La2NiSnO6 (P21/c), +1.5% biaxial strain in the (001) plane | PBE | lattice parameter a: 5.740 angstrom | unit cell dimension b: 5.908 angstrom | cell length c: 9.761 angstrom | crystal density: 6.790 g/cm³ | mean distance to the closest neighbouring atom: 2.162 angstrom | shortest center-to-vertex distance in the O coordination polyhedron: 2.079 angstrom
HgCdSe₂ (P3m1), +2.4% [11̄00] uniaxial strain | optB88-vdW (remark: without LO-TO splitting) | ω_max(Γ): 172 cm^-1
Be₂C (Fm3̄m) | r2SCAN | softest optical mode frequency at q = 0 (negative if unstable): 632.0 cm^-1
full-Heusler SnCo₂Ti, pressurized to 3 GPa | PBEsol (remark: doubtful: the average over energy may be far from the value at the Fermi level itself, and can even change the other way) | spin polarization ratio near the Fermi energy: 50.07 %
Sn₂Cs₂Cl₃Br₃ (P4mm) | PET-OMat-S (machine-learned potential) | volume: 38.7 Å³ per atom
ZnHg₃MgTe₅ (Imm2), biaxially strained by -0.75% in the (100) plane | PBEsol | volume: 32.7 Å³ per atom
K₂FBr (Amm2), pressurized to 8 GPa | PBE+D3(BJ) | volume: 22.1 Å³ per atom
EuAgBi (P63/mmc), +1% biaxial strain in the (0001) plane | PBEsol | lattice parameter a: 4.910 angstrom | cell length c: 7.659 angstrom | crystal density: 9.736 g/cm³ | mean distance to the closest neighbouring atom: 3.030 angstrom | shortest center-to-vertex distance in the Bi coordination polyhedron: 2.835 angstrom | distance from Bi to its farthest first-shell neighbor: 2.835 angstrom [experimental value: unstrained EuAgBi (P63/mmc): a = 4.877, c = 8.139 Å]
Ni3Fe (Pmmn), +1.5% shear strain between [100] and [001] | PBEsol | net spin moment: 1.12 Bohr magnetons per atom [experimental value: unstrained Ni3Fe (Pm-3m): saturation moment per atom 1.183 μB (magnetic induction)]
Cu₂S (I4₁/amd) | PBEsol | calculated bandgap energy: 0.00 eV [experimental value: Cu2S (chalcocite, orthorhombic): band gap 1.2 eV (direct)]
Sc3Ga2AlN6 (P3m1) | PET-MAD-S 1.6 (machine-learned potential) | G_VRH: 64.64 GPa | aggregate Young's modulus Y (VRH): 171.1 GPa | c11: 261.0 GPa | c12: 111.8 GPa | c13: 119.9 GPa | c33: 231.5 GPa
Al₂InAs₃ (P3m1), (0001) plane strained biaxially by -3%, remaining dimensions unchanged | PBEsol0 | calculated lowest direct bandgap: 2.392 eV